Calculated properties

Crystal; Symmetry; Case; experiment; Method; Remark; Result
lutetium gallium scandium oxide (Lu₂GaScO₆); P6̄m2, #187; +1.5% shear strain between [11-20] and [1-100]; -; PET-OMAD-S (machine-learned potential); -; "E_strain 0.321 meV atom⁻¹; shear stress σ_s 0.532 GPa"
hafnium platinum germanide (HfPtGe); P6̄2m, #189; at 2 GPa; -; DFT-PBEsol; -; atomic volume 16.5 Å³/atom
MgSiP₂; P3m1, #156; on the lattice of MgSiAs2; -; AM05; -; lowest optical phonon frequency at Γ (imaginary shown as negative) 95.49 cm^-1
tin platinum sulfide (SnPtS₄); -; sheet, +2% biaxial strain in its plane; -; DFT-HSE06; -; IP 6.93 eV
Sb; Cmce, #64; -; "Sb (A7, R-3m): density 6.62 g/cm³; Sb (Cmce): a = 4.3, c = 4.7 Å (film, 2.1 nm, LEED, on the paper's own axes)"; PBE+D3(BJ); -; "ρ 6.813 g/cm³; ⟨d_NN⟩ 2.878 Å; unit-cell parameter a 4.322 Å; unit-cell edge length b 11.98 Å; c 4.584 Å; average distance from the Sb site to its 3 nearest neighbors 2.904 Å"
tantalum tungsten molybdenum selenide (TaW₂MoSe₈); Pmm2, #25; +1% biaxial strain in the (010) plane; -; GFN1-xTB (tight binding); -; atomic volume 19.1 Å³/atom
thallium chloride (TlCl); F4̄3m, #216; -; TlCl (Pm-3m): zone-centre TO phonon 63.2 cm⁻¹; DFT-PBE; without LO-TO splitting; highest-frequency Γ mode without LO–TO splitting 97 cm^-1
hafnium vanadium molybdenum silicide (Hf₂VMoSi₄); Pmmm, #47; -; -; revPBE; -; average DOS within approximately ±0.2 eV of the Fermi level 0.810 states/eV per atom
Ga₈Se₇S; P3m1, #156; +1% biaxial strain in the (0001) plane; -; PET-MAD-S 1.6+D3(BJ) (machine-learned potential); -; atomic volume 24.3 Å³/atom
potassium sodium nickel fluoride (KNaNiF₄); Fmm2, #42; at 2.5 GPa; -; DFT-r2SCAN; -; highest spin moment of any atom 1.707 μB
barium titanium zirconium oxide (Ba₃Ti₂ZrO₉); Cmmm, #65; -0.8% biaxial strain in the (001) plane; -; PET-OMat-S+D3(BJ) (machine-learned potential); -; "E_strain 1.845 meV atom⁻¹; half-trace of the in-plane stress tensor (compression negative) -2.763 GPa"
FeCoNi₂ intermetallic; R3m, #160; at 6 GPa; -; DFT-PBEsol; -; relative volume variation -2.595 %
In₂AlP₂As; I4̄m2, #119; -; -; MACE-MPA-0 (machine-learned potential); -; ΔH_f -0.34 eV/atom
Al₆Sb₅As; Pm, #6; -1.5% uniaxial strain along [100]; -; HSE06@PBE; -; theoretical band gap 1.25 eV
zirconium tin oxide (Zr₂Sn₃O₁₀); Cmmm, #65; -; -; DFT-PBE; -; theoretical min. direct gap 2.237 eV
molybdenum vanadium rhenium sulfide (Mo₂VReS₈); P6̄m2, #187; -; -; vdW-DF-C09; -; "average DOS within approximately ±0.4 eV of the Fermi level 0.396 states/eV per atom; spin polarisation near the Fermi level 1.38 %; highest spin moment of any atom 0.453 μB"
SrSnBr4; P4/nmm; at 2 GPa; -; r2SCAN+rVV10; -; relative volume variation -7.281 %
Na2TaBiO6; Fm-3m; at 12 GPa; -; HSEsol; -; theoretical min. direct gap 3.302 eV
indium scandium gallium oxide (In₂ScGaO₆); R3, #146; -2.4% uniaxial strain along [11-20]; -; PET-OMat-S (machine-learned potential); -; "E_strain 4.216 meV atom⁻¹; uniaxial stress (tension positive) -4.528 GPa"
Cd6RuPtC2; P4/mmm; -; -; DFT-PBEsol; -; magnetic moment per atom 0.10 Bohr magnetons per atom
Ge₂Si; C2/m, #12; +1% biaxial strain in the (001) plane; -; GFN1-xTB (tight binding); -; "E_strain 1.840 meV atom⁻¹; half-trace of the in-plane stress tensor (compression negative) 1.237 GPa"
PbGeCSi; R3m, #160; at 16 GPa; -; SevenNet-l3i5 (machine-learned potential); -; atomic volume 15.7 Å³/atom
K2AuAs; Cmcm; +1% biaxial strain in the (001) plane; -; GLLB-SC; doubtful; directionally averaged hole effective mass (harmonic mean) 2.065 mₑ
AlB₃N₂P₂; P6̄m2, #187; -; -; DFT (LDA); without LO-TO splitting; highest-frequency Γ mode without LO–TO splitting 1170 cm^-1
titanium chromium oxide (TiCr₂O₆); P4₂/mnm, #136; -; -; PBE+U; -; atomic volume 10.2 Å³/atom
rutile (TiO₂); -; -1% biaxial strain in the (001) plane; unstrained TiO2 (P42/mnm): volume 10.41 Å³/atom (diffraction); DFT-r2SCAN; -; atomic volume 10.3 Å³/atom
yttrium indium nitride (YIn₃N₄); Cmmm, #65; -1.5% biaxial strain in the (100) plane; -; DFT-PBE; -; atomic volume 13.2 Å³/atom
magnesium tin tantalum oxide (MgSnTa₂O₈); Amm2, #38; -1% biaxial strain in the (010) plane; -; DFT-PBE; -; "maximum first-shell bond length around tantalum 2.135 Å; lattice strain Δd/d_0 of the (010) planes 0.749 %"
iron cobalt oxide (Fe₄CoO₅); I4/mmm, #139; -; -; AM05; -; magnetic moment per atom 1.90 Bohr magnetons per atom
potassium lanthanum ruthenium oxide (KLaRu₂O₆); I4̄2m, #121; -0.75% biaxial strain in the (001) plane; -; DFT-r2SCAN; -; "unit-cell parameter a 5.474 Å; c 8.026 Å; ρ 6.576 g/cm³; ⟨d_NN⟩ 2.094 Å; minimum first-shell distance around Ru 1.974 Å; maximum first-shell bond length around ruthenium 2.006 Å"
LiCu4PAs2; P4/mmm; -; -; DFT-PBEsol; -; "unit-cell parameter a 3.780 Å; c 10.60 Å; ρ 4.845 g/cm³; ⟨d_NN⟩ 2.360 Å"
GeSi₄; Cm, #8; -1% biaxial strain in the (100) plane; -; PET-OMat-S (machine-learned potential); -; "E_strain 2.492 meV atom⁻¹; half-trace of the in-plane stress tensor (compression negative) -1.906 GPa"